Calculated properties

CaNi2As2 in I4/mmm (on the lattice of CaRu2As2) was studied in DFT (LDA), where its computed band gap equals 0.00 eV. When unstrained CaNi2As2 (I4/mmm) is measured, the band gap is 0 eV (a metal, no gap). VSnO2 in R-3m was studied in HISS, where its computed band gap equals 0.00 eV. Within HSE06+D3, In₂TeS₄ in C2/m, monoclinic (-0.75% biaxial strain in the (001) plane) is found to have a computed band gap of 1.77 eV. Within DFT-r2SCAN, SbTe in I4/mmm is found to have a computed band gap of 0.00 eV. Within DFT-HSE06, BeCdHg₃Te₅ in P1, triclinic is found to have a computed band gap of 0.95 eV. Within AK13, Al₂TeSe₄ in I4/m, tetragonal (at 1.5 GPa) is found to have a computed band gap of 2.05 eV. Cu₃AuAl₄ in P4/mmm, tetragonal (on the lattice of Rh3AuAl4) was studied in DFT-HSE06, where its computed band gap equals 0.00 eV. GaScN₂ in C2/m, monoclinic was studied in DFT-HSE06, where its computed band gap equals 2.31 eV. Zr₂TiNi in P4mm, tetragonal was studied in DFT-HSE06, where its computed band gap equals 0.00 eV. AcInSe₂ in P2₁/m, monoclinic was studied in DFT-HSE06, where its computed band gap equals 1.94 eV. Within GAM, Sc₃MgGa₂ in P4/mmm, tetragonal (on the lattice of Sc3ZnGa2) is found to have a computed band gap of 0.00 eV. Al₅P₂As₂Sb in Imm2, orthorhombic was studied in mBJ, where its computed band gap equals 1.51 eV. GaAl3PAs3 in Amm2 (+3% biaxial strain in the (001) plane, other dimensions held) was studied in DFT-HSE06, where its computed band gap equals 1.66 eV. Within HISS, Mo₂Ge in P3̄1m, trigonal is found to have a computed band gap of 0.00 eV. MgCd₂O₃ in P3̄m1, trigonal (+1.5% biaxial strain in the (0001) plane, other dimensions held) was studied in GLLB-SC, where its computed band gap equals 1.97 eV. CdInSbSe in R3m, rhombohedral (on the lattice of CdGaSbSe) was studied in revTPSS, where its computed band gap equals 0.00 eV. ReIr₃ in P6₃/mmc, hexagonal was studied in DFT-PBEsol, where its computed band gap equals 0.00 eV. LaAg₃Al₂ in Cmmm, orthorhombic was studied in DFT-HSE06, where its computed band gap equals 0.00 eV. In₃AlN₂SbP in Cm, monoclinic was studied in SCAN, where its computed band gap equals 0.00 eV. BaSr3SbBr5 in Imm2 was studied in DFT-HSE06, where its computed band gap equals 2.11 eV. ScRhZn₄ in F4̄3m, cubic (+2.4% uniaxial strain along [001], other dimensions held) was studied in BLYP, where its computed band gap equals 0.22 eV. Within DFT-HSE06, Rb₄Pd₂AsP₃ in Pm, monoclinic is found to have a computed band gap of 1.73 eV. Within DFT-HSE06, B₂CTe in I4̄2d, tetragonal is found to have a computed band gap of 0.92 eV. Within DFT-PBEsol, Mg₂V₃O₈ in P6₃mc, hexagonal (remark: doubtful: the cells may differ in a second way, such as a distortion that only some of them made, so their differences needn't come from the stated change) is found to have a computed band gap of 0.52 eV. Within evGW@r2SCAN, GaAlS2Se in Cm (-1.2% uniaxial strain along [010]) is found to have a computed band gap of 3.81 eV. MgLaNi₂Ge₂ in P3̄m1, trigonal was studied in DFT-HSE06, where its computed band gap equals 0.00 eV. HfTaGaC in P-3m1 (+1% biaxial strain in the (11-20) plane) was studied in DFT-HSE06, where its computed band gap equals 0.00 eV. Within DFT-HSE06, Mg₂TeF₂ in I4/mmm, tetragonal is found to have a computed band gap of 0.00 eV. NaLiZnPbSe₄ in Pc, monoclinic was studied in PBEsol+D3(BJ), where its computed band gap equals 0.66 eV. Within DFT-HSE06, Rb2LiIrI4Br2 in C2/m is found to have a computed band gap of 2.69 eV. Within OFR2, WOBr₃ in C2/m, monoclinic (+1% uniaxial strain along [100]) is found to have a computed band gap of 0.00 eV. Within DFT-HSE06, Hf₂Mn₃Ga in R3̄m, rhombohedral (+1% biaxial strain in the (0001) plane, other dimensions held) is found to have a computed band gap of 0.00 eV.